DFT results

Q: What does HSE06 give for barium aluminum nitride (Ba3Al3N5) in P-1, no. 2?
A: The calculated band gap Eg is 2.80 eV.

Task: estimate the DD-RSH-CAM result for P (elemental phosphorus) in C2/m, no. 12.
Answer: calculated band gap Eg 4.12 eV
In experiments on P (black phosphorus, Cmce), the band gap is 0.31 eV (single crystal, direct, bulk).

Q: What does r2SCAN give for the (131) surface plane of La-Ni-Zn compound La2Ni4Zn5 in Fmmm, no. 69 (no spin)?
A: The work function is 3.47 eV.

Task: estimate the r2SCAN result for ZrCuAl in Imma.
Answer: cell volume per atom 16.2 Å³ per atom

Task: estimate the r2SCAN result for the (111) surface plane of chromium gallium nitride (Cr3GaN) in P-4m2, no. 115.
Answer: γ_surf 1.78 J/m^2

Task: estimate the r2SCAN result for TmPdSn in P-62m (remark: 4f moments left out).
Answer: net magnetization 0.00 μB per atom

Q: What does r2SCAN+rVV10 give for potassium silver hafnium telluride (K2Ag2HfTe4) in C222, no. 21?
A: The cell volume per atom is 33.0 Å³ per atom.

Task: estimate the r2SCAN+rVV10 result for TlTeSe2 in P-1, no. 2.
Answer: volumetric mass density 6.66 g/cm³, energy relative to the most stable decomposition products 41 meV per atom, energy of cohesion 2.71 eV/atom and DOS(EF) 0.15 per eV per atom

Q: What does AFQMC on cohesion (against r2SCAN) give for chalcopyrite copper thiogallate?
A: The auxiliary-field quantum Monte Carlo correction to the cohesive energy is 0.05 eV/atom.

Q: What does HSE06 give for neodymium gallium telluride (Nd2GaTe) in Cmcm, no. 63 (remark: 4f levels left out)?
A: The calculated band gap Eg is 0.00 eV.

Task: estimate the r2SCAN+rVV10 result for ordered Ga0.5Al0.5Sb in I-42d, no. 122.
Answer: net magnetization 0.00 μB per atom

Q: What does r2SCAN give for CuAl2-type dichromium boride?
A: The cell volume per atom is 9.2 Å³ per atom.
Experiment gives it a volume of 9.67 Å³/atom (diffraction).

Task: estimate the r2SCAN result for Bi5Ru2O12 in C2/m.
Answer: volumetric mass density 8.73 g/cm³ and energy of cohesion 4.29 eV/atom

Task: estimate the HSE06 result for orthorhombic magnesium germanium nitride.
Answer: calculated Eg^dir 4.14 eV
When MgGeN2 (Pna21) is measured, the band gap is 4.28 eV (film, optical transmittance).

Task: estimate the r2SCAN+rVV10 result for the (101) surface plane of Sb2TeS2 in C2/m, no. 12.
Answer: γ_surf 0.23 J/m^2

Task: estimate the GW (G0W0@r2SCAN) result for KCdGeAs2 in P-1, no. 2 (start: r²SCAN).
Answer: calculated band gap Eg 1.47 eV